Simulation summary

Fe3Ni4Pt in C2/m, #12 by PET-OMat-S (machine-learned potential) → V/N 11.8 Å^3/atom
GaN4Sc2Y in P1, #1, P1 configuration, 50% heteroatomic pairs by DFT-HSE06 → V/N 11.8 Å^3/atom
N2OTaY in Ima2, #46 by MACE-MPA-0 (machine-learned potential) → V/N 12.7 Å^3/atom
CaCoCu4O6 in Pmm2, #25 by DFT-PBEsol → V/N 10.7 Å^3/atom
LuScNb2Si2 in Ima2 by DFT-r2SCAN → V/N 19.1 Å^3/atom
C51H33Cl3O4S4 in P1, #1 by r²SCAN+D3(BJ) (remark: doubtful: the cell isn't fully relaxed) → V/N 10.6 Å^3/atom; vs experiment: volume 11.00 Å³/atom (150 K, diffraction)
ordered In0.25Al0.75S in P63mc, #186 by rev-vdW-DF2 → V/N 22.8 Å^3/atom
Cl4I2TeTl2 in I4/m, #87 by sX-LDA → V/N 30.8 Å^3/atom
Ge5Sn in Cmmm, #65 by DFT-PBEsol → V/N 19.8 Å^3/atom
MoNb2O6 in P3, #143 by PET-OMAD-S (machine-learned potential) → V/N 11.2 Å^3/atom
S2SeTe3Zn6 in P1, #1, at 2 GPa by DFT-PBEsol → V/N 23.1 Å^3/atom
Ga2HfNb2Zr in P4/mmm, #123 by DFT-PBEsol → V/N 18.2 Å^3/atom
KLa2NbO6 in C2/m, #12 by DFT-PBEsol → V/N 15.4 Å^3/atom
Ga4S2SeTe in P1, #1 by rev-vdW-DF2 → V/N 25.0 Å^3/atom
Ti5Se4 in I4/m by DFT-HSE06 → V/N 17.8 Å^3/atom
bcc Al, at 2.5 GPa by PET-OMat-S (machine-learned potential) → V/N 16.5 Å^3/atom; vs experiment: Al (Fm-3m) at ambient pressure: volume 16.60 Å³/atom (diffraction)
CoIr2Y2 in Immm, #71 by N12 → V/N 18.8 Å^3/atom
AlBi3Ga3N in Pmm2, #25 by DFT (LDA) → V/N 24.1 Å^3/atom
Bi2TeO6 in Cmce, -1% uniaxial strain along [010] by MACE-MPA-0 (machine-learned potential) → V/N 14.1 Å^3/atom
Ca2Ga3LaPdPt2 in Amm2, #38, at 3 GPa by DFT-r2SCAN → V/N 19.8 Å^3/atom
PbPtSr in P213, #198, (001) biaxial strain, ε = +1.5% by PET-OMAD-S (machine-learned potential) → V/N 29.8 Å^3/atom
Fr2LiNaSe2 in P-4m2, #115, uniaxial strain ε = +1.5% along [100] by DFT-r2SCAN → V/N 33.0 Å^3/atom
AlNi4W in F-43m, #216 by vdW-DF-cx → V/N 11.8 Å^3/atom
AgCu5Ni2 in Pmm2, #25, uniaxial strain ε = -1% along [100] by HISS → V/N 12.2 Å^3/atom
O6Si2SrZn in R-3, #148 by PBEsol+D3 → V/N 12.0 Å^3/atom
LiO3Ta in Pnma, #62, at 12 GPa by DFT-PBEsol → V/N 8.3 Å^3/atom; vs experiment: LiO3Ta (R3c) at ambient pressure: volume 10.56 Å³/atom (diffraction)
Al4Au2Sc3 in C2/m, #12 by DFT-PBEsol → V/N 17.9 Å^3/atom
Al6NP4As in P3m1 by HSEsol → V/N 18.8 Å^3/atom
CdInLiSeTe2 in Cm, #8 by DFT-HSE06 → V/N 31.5 Å^3/atom
AsMgPSi in Cc, #9, P1 configuration, 67% heteroatomic pairs by SevenNet-0 (machine-learned potential) → V/N 22.7 Å^3/atom
AlAuNb6 in Pm-3, #200 by PET-OMAD-S (machine-learned potential) → V/N 17.2 Å^3/atom
Cr3Rh13 in Amm2, #38 by PET-OMat-S (machine-learned potential) → V/N 13.7 Å^3/atom